DFT results

Compound; Space group; Case; experimental value; Functional; Remark; Computed band gap E_g [eV]
CoCu2; I4/mmm; (001) surface, 5.5 Å film; -; LDA; -; 0.00
ZrSiC₂ (101̄0); P6₃mc; 5.7 Å film; -; LDA; doubtful: the gap is so narrow that the bands may be crossed or inverted; 0.08
Sc₂Se₂Te; R3̄m; 2D sheet, 2 layers; -; r2SCAN; -; 1.39
InSe (indium(II) selenide); R3m; 2D sheet, 2 layers; InSe (rhombohedral gamma, R3m): band gap = 1.34 eV (few layers, 12 nm, photoluminescence); LAK; -; 1.81
AuInAsCl (100); Pmn2₁; 6.1 Å film; -; PBE; -; 0.67
ordered Si₀.₅Sn₀.₂₅Ge₀.₂₅; P4̄m2; -; -; r2SCAN; -; 0.41
hexagonal GeSb2Te4; R-3m; sheet, 1 layer; -; LDA (VWN); -; 0.77
CdZnO2; Pmn21; (100) surface, 5.1 Å film; -; HSE06@PBE; -; 2.55
ordered InP₀.₅As₀.₅ (110); I4̄2d; 8.4 Å film; -; HSE06@PBE; -; 1.65
Ga (elemental gallium); -; (010)-oriented film, about 12 Å thick, with As for the outermost Ga; -; PBE; -; 0.00
CuPt-ordered Ga2PAs; R3m; -; GaP0.5As0.5 (alloy, F-43m): band gap = 2.05 eV; HSE06@PBE; -; 1.50
PbSnI₄; P2/m; -; -; LDA; -; 1.73
CdSiP2; -; (11-20) film, about 8 Å thick (on the ordered crystal's own axes), with Sb for the outermost P; -; PBE; -; 0.42
NbAs; I41md; (110) surface, 3.6 Å film; bulk NbAs (I41md): band gap = 0 eV (metallic, no gap); PBE; -; 0.00
trigonal Te; P3121; (0001) surface, 6.0 Å film; bulk Te (P3121): band gap = 0.34 eV (300 K); PBE+SOC; doubtful: the gap is so narrow that the bands may be crossed or inverted; 0.13
SrCdSnH₂ (112̄0); P3m1; 9.5 Å film; -; LDA; -; 0.51
Rb₂ScTlCl₆; Fm3̄m; -; -; PBEsol; -; 3.20
ordered Rb₀.₅Na₀.₅F (110); P4/mmm; 7.9 Å film; -; HSE06@PBE; -; 6.33
Sn2SbBr; P-6m2; (11-20) surface, 8.5 Å film; -; HSE06; -; 0.00
Fe₄AlGeO₈; F4̄3m; -; -; LDA; -; 0.00
CdSe (cadmium(II) selenide); -; (101̄0)-oriented film, about 11 Å thick, with Te for the outermost Se; -; PBEsol; -; 0.77
Cu₃Sb (copper(I) antimonide); -; (100)-oriented film, about 9 Å thick, with Li for the outermost Cu; -; r2SCAN; -; 0.00
ordered In₀.₅Al₀.₅Sb₀.₅As₀.₅ (112̄0); P3m1; 10.9 Å film; -; PBEsol0; -; 1.99
NbMoS4; Pmn21; -; -; PBEsol; -; 0.00